Simulation summary

crystal	space group	theory	result	measured
tetragonal ScNbO$_{4}$ (scandium niobium oxide)	P$\bar{4}$m2, No. 115	DFT-r2SCAN	calculated E$_{gap}$ 2.27 eV	ScNbO4 (monoclinic wolframite-type, P2/c): band gap 4.8 eV (powder, UV-vis diffuse reflectance)
monoclinic PtNi$_{3}$Ti$_{2}$Si$_{2}$ (platinum nickel titanium silicide)	Pm, No. 6	SevenNet-l3i5 (machine-learned potential)	heat of formation -0.72 eV atom⁻¹	-